Computed values

1. MnP-type PtGe: DFT-r2SCAN V/N 16 Å^3/atom; vs lab value: volume 16.08 Å³/atom (diffraction)
2. Pt12Pd2Au (C2/m, No. 12): DFT-r2SCAN calculated band gap 0.0 eV
3. w-BN(11-20) surface, 7.7 Å slab: DFT (LDA) valence band maximum below the vacuum level 6.9 eV
4. AlIn3 (Pm-3m, No. 221): MACE-MPA-0 (machine-learned potential) V/N 25 Å^3/atom
5. TaNb5N6(10-10) surface (P-62m, No. 189), 8.9 Å slab: DFT-r2SCAN electron work function 4.1 eV
6. CoAl6, (001)-oriented film, thickness ≈ 13 Å: DFT-PBE electron work function 4.0 eV
7. Cu6Ir3Pt (P-6m2, No. 187), lead substituting for platinum (PbPt), with 25% lead: DFT-PBEsol DOS within ~0.4 eV of E_F 0.772 states/eV per atom
8. MgZnO2(010) surface (C2/m, No. 12), 7.5 Å slab: HSEsol calculated minimum direct band gap 2.422 eV; vs lab value: MgZnO2 (alloy, P63mc): band gap 4.5 eV (film)
9. KMo2AgC2 (P-6m2, No. 187): DFT-PBEsol elastic stiffness coefficient c33 214.5 GPa, elastic stiffness coefficient c44 37.49 GPa
10. SnSi4C3Ge2(11-20) surface (R3m, No. 160), 5.3 Å slab: r2SCAN+SOC DOS within ~0.2 eV of E_F 0.198 states/eV per atom
11. Cu2SiO4 (I4_1/amd, No. 141): DFT-PBEsol density ρ 4.930 g/cm^3, mean nearest-neighbor separation 1.738 Å, mean separation ⟨d⟩ between silicon and its 4 closest neighbors 1.658 Å
12. fluorite-type NiSi2(111) surface, 9.4 Å slab: DFT-PBE electron work function 4.5 eV; vs lab value: NiSi2 (Fm-3m): work function 5.03 eV
13. YB12 (Fm-3m), (001) surface, 3.7 Å film: DFT-PBEsol mean nearest-neighbor separation 1.738 Å, extent of the slab's atomic coordinates along the surface normal 2.450 Å, minimum atomic pair distance r_min 1.650 Å
14. TiGeSi (C2/c), (001) surface, 4.4 Å film: DFT (LDA) DOS within ~0.2 eV of E_F 0.747 states/eV per atom
15. In2CuIrSn2(11-20) surface (R-3m, No. 166), 6.7 Å slab: DFT (LDA) (remark: doubtful) DOS within ~0.2 eV of E_F 0.464 states/eV per atom
16. Ti2NbN3 (I4/mmm, No. 139): DFT-PBE cell length a 3.052 Å, c-axis lattice parameter 12.91 Å, density ρ 6.372 g/cm^3, mean nearest-neighbor separation 2.116 Å, minimum atomic pair distance r_min 2.094 Å
17. Sr2AsH (P4/mmm, No. 123): DFT-PBE V/N 27 Å^3/atom
18. Mg3ZnO4 (R-3m, No. 166), nitrogen substituting for oxygen (NO) (next to 6 Mg), 1 of 36 replaced: DFT-PBE cell length a 3.033 Å, c-axis lattice parameter 29.50 Å, doped-site bond distance d_avg, averaged over the 6 nearest neighbours 2.155 Å, atomic volume change ΔΩ/Ω_0 0.388 %
19. Cd2MnS3 (Imm2), (010) surface, 6.0 Å film: DFT-PBEsol mean nearest-neighbor separation 2.406 Å, extent of the slab's atomic coordinates along the surface normal 4.150 Å, minimum atomic pair distance r_min 2.376 Å
20. LaIrSi3 (I4mm, No. 107), neutral vacant silicon site (VSi) (4-fold site), 25-atom cell, μ_i = μ_i(pure element): DFT-PBEsol energy of formation 2.5 eV
21. Zr2CoNi3Si4 (C222): DFT-r2SCAN V/N 14 Å^3/atom
22. K2RhF6 (P-3m1, No. 164), neutral hydrogen in an interstitial position (H(i)), 27-atom simulation cell: DFT-r2SCAN maximum change in position of a host atom 0.365 Å
23. NbMoN2 (P3m1), Se substituting for N (site 2 of 4), 25% Se: DFT-PBE cell length a 2.977 Å, c-axis lattice parameter 12.50 Å, doped-site bond distance d_avg, averaged over the 6 nearest neighbours 2.666 Å, atomic volume change ΔΩ/Ω_0 14.82 %
24. wurtzite CdS(10-10) surface (P6_3mc, No. 186), 7.3 Å slab: PBE0@PBE valence band maximum below the vacuum level 7.0 eV; vs lab value: CdS (P63mc): ionisation energy 7.21 eV
25. CdHg2Te3 (P3m1, No. 156), iodine substituting for tellurium (ITe) (next to 4 Hg), 1 of 12 replaced: DFT-r2SCAN ΔE_sub 0.2 eV
26. Hf2TiN3 (I4/mmm, No. 139), zirconium substituting for hafnium (ZrHf), 1 of 10 replaced: DFT-PBEsol cell length a 3.127 Å, c-axis lattice parameter 13.28 Å, doped-site bond distance d_avg, averaged over the 6 nearest neighbours 2.242 Å, atomic volume change ΔΩ/Ω_0 0.315 %
27. Ti2FeCo2Ga (Cmcm): DFT (LDA) (remark: doubtful: it includes the strain energy of another functional's geometry) E_f -0.4 eV atom⁻¹
28. InAlGa4N6 (Cm, No. 8): DFT-PBEsol compression modulus 179 GPa
29. WNbSe2Te2 (P3m1, No. 156), neutral antisite tungsten on the niobium sublattice (WNb), 24-atom cell, μ_i = μ_i(pure element): PET-OMAD-S (machine-learned potential) (remark: doubtful: it includes the strain energy of another functional's geometry) energy of formation 1.0 eV
30. sillimanite (Al2SiO5) (Pnma), Cd substituting for Al (4-fold site), 1 in 8: DFT-PBEsol total magnetization of the cell 0.999 μ_B, maximum spin magnetic moment on a single atom 0.173 μ_B
31. Co2NiSi6(11-20) surface (P-3m1, No. 164), 7.6 Å slab: DFT-PBE mean nearest-neighbor separation 2.314 Å, extent of the slab's atomic coordinates along the surface normal 5.867 Å, minimum atomic pair distance r_min 2.276 Å
32. Ta2NbP3(010) surface (Amm2, No. 38), 9.9 Å slab: DFT-PBEsol (remark: doubtful: the cells may differ in a second way, such as a distortion that only some of them made, so their differences needn't come from the stated change) mean nearest-neighbor separation 2.501 Å, extent of the slab's atomic coordinates along the surface normal 8.771 Å, minimum atomic pair distance r_min 2.445 Å